Simulation summary

Task: estimate the rVV10 result for TlInCd2F4Cl2 [I4mm].
Answer: computed band gap Eg 1.31 eV

Q: What does Stillinger-Weber (force field) give for Hg4ZnS5 [I-4m2]?
A: The lowest optical phonon frequency at Γ (imaginary shown as negative) is 35.24 1/cm.

Task: estimate the BLYP result for zinc blende boron phosphide (-1% uniaxial strain along [110]).
Answer: lowest optical phonon frequency at Γ (imaginary shown as negative) 774.6 1/cm, direction-averaged optical dielectric constant 8.805 and long-wavelength index of refraction (isotropic average) 2.967
Experimentally, unstrained BP (F-43m) has an electronic permittivity of 7.8 (300 K) and a refractive index of 3 (at 632.8 nm, 298 K, Brewster angle).

Q: What does hybrid DFT (HSE06) give for InB3N4 [Cm] (+1% biaxial strain in the (001) plane)?
A: The computed smallest valence-to-conduction band gap at the same k-point is 2.029 eV.

Task: estimate the DFT (r2SCAN) result for Rb2LiIrI2Br4 [C2/m].
Answer: formation energy per atom -1.35 eV/atom

Task: estimate the hybrid DFT (HSE06) result for InGa2BAs4 [R3m].
Answer: Voigt–Reuss–Hill shear modulus 43.70 GPa, polycrystalline Young's modulus (Hill) 109.7 GPa, C11 127.1 GPa, C12 46.31 GPa, C13 38.30 GPa and C33 176.3 GPa

Task: estimate the DFT (r2SCAN) result for Mg2Cd2BeSe5 [Imm2].
Answer: harmonic mean of the directional hole effective masses 0.682 mₑ

Task: estimate the r²SCAN+D3(BJ)-ATM result for K2YBiSe2S2 [P2/m] (remark: doubtful: it includes the strain energy of another functional's geometry).
Answer: formation energy per atom -1.57 eV/atom

Task: estimate the RPA@r²SCAN result for Ru2AlP [P4/mmm].
Answer: formation energy per atom -0.55 eV/atom

Task: estimate the HSE06+D3 result for nickel dioxide (NiO2) [P6_3mc] (-1.5% biaxial strain in the (0001) plane).
Answer: lattice parameter a 2.719 Å, c 9.244 Å, density ρ 5.088 g/cc, average nearest-neighbor distance 1.835 Å, distance from nickel to the closest atom in its first coordination shell 1.835 Å and maximum first-shell bond length around nickel 1.835 Å

Task: estimate the OFR2 result for SnCd5Se5Te [P3m1].
Answer: density of electronic states g(E) within roughly 0.4 eV on either side of the Fermi level 0.149 states/eV per atom

Q: What does DFT (PBEsol) give for TiSi4C5 [Cm]?
A: The density ρ is 3.381 g/cc, the average nearest-neighbor distance is 1.751 Å, the lattice parameter a is 9.864 Å, the cell length b is 2.929 Å, the c is 8.110 Å and the lattice parameter β (conventional cell) is 112.6 °.

Q: What does rev-vdW-DF2 give for CuGaSn [F-43m]?
A: The density of electronic states g(E) within roughly 0.2 eV on either side of the Fermi level is 0.375 states/eV per atom and the average Fermi velocity is 11.82 10⁵ m/s.

Q: What does PET-OMat-S (machine-learned potential) give for Mg2YSnN [P4/mmm]?
A: The Voigt–Reuss–Hill shear modulus is 58.71 GPa, the polycrystalline Young's modulus (Hill) is 141.9 GPa, the C11 is 133.9 GPa, the C12 is 59.94 GPa, the C13 is 41.30 GPa and the C33 is 179.5 GPa.

Task: estimate the hybrid DFT (HSE06) result for SrLaAl2Si2 [P-3m1].
Answer: cell volume per atom 23.8 Å^3/atom

Q: What does r²SCAN+D4 give for GaAsS4 [I-4]?
A: The average electron effective mass is 0.76 mₑ.

Q: What does WC give for La3ScO [Pm-3m]?
A: The density of electronic states g(E) within roughly 0.4 eV on either side of the Fermi level is 1.064 states/eV per atom.

Q: What does r²SCAN+rVV10 give for SnGeSb2S5 [R3m]?
A: The cell volume per atom is 24.2 Å^3/atom.

Q: What does r²SCAN+D3(BJ) give for chlorine (Cl) [P2_1/c]?
A: The cell volume per atom is 27.1 Å^3/atom.
Experimentally, Cl (Cmce) has a volume of 27.53 Å³/atom (22 K, diffraction).

Task: estimate the DFT (r2SCAN) result for Mo2Si [P-31m].
Answer: density of electronic states g(E) within roughly 0.2 eV on either side of the Fermi level 0.438 states/eV per atom

Q: What does LAK give for CsKBr2 [Fm-3m]?
A: The formation energy per atom is -2.08 eV/atom.

Task: estimate the hybrid DFT (HSE06) result for Cu2InGaS4 [I-4].
Answer: lowest optical phonon frequency at Γ (imaginary shown as negative) 74.51 1/cm

Q: What does MACE-MPA-0 (machine-learned potential) give for Na2TlInBr4 [P2/m] (remark: without LO-TO splitting)?
A: The highest-frequency Γ mode without LO–TO splitting is 141 1/cm.

Q: What does DFT (PBEsol) give for Ca5SeS3Te [Cm]?
A: The cell volume per atom is 24.7 Å^3/atom.

Task: estimate the hybrid DFT (HSE06) result for Zr4Ti4SiGe3 [I4mm].
Answer: cell volume per atom 17.9 Å^3/atom

Q: What does WC give for Sb3GaP4 [P3m1] (on the lattice of In3GaP4)?
A: The computed band gap Eg is 0.00 eV.

Q: What does DFT (r2SCAN) give for Ba3Ca4O7 [Immm]?
A: The average electron effective mass is 0.72 mₑ.

Task: estimate the LAK result for Pt2IBr3 [P1] (-1% biaxial strain in the (001) plane).
Answer: computed band gap Eg 1.58 eV

Q: What does BLYP give for MoCo2 [Immm]?
A: The density of electronic states g(E) within roughly 0.2 eV on either side of the Fermi level is 1.346 states/eV per atom, the average Fermi velocity is 2.729 10⁵ m/s, the spin polarization near EF is -35.18 % and the maximum atom-resolved spin moment is 0.584 Bohr magnetons.

Task: estimate the DFT (r2SCAN) result for Pb6CdSe7 [I4/mmm] (-1% biaxial strain in the (110) plane).
Answer: cell volume per atom 28.2 Å^3/atom

Task: estimate the hybrid DFT (HSE06) result for MnFe2Ni3 [P4/mmm].
Answer: computed band gap Eg 0.00 eV

Q: What does DFT (r2SCAN) give for Ba2Ge [Fm-3m]?
A: The computed smallest valence-to-conduction band gap at the same k-point is 0.163 eV.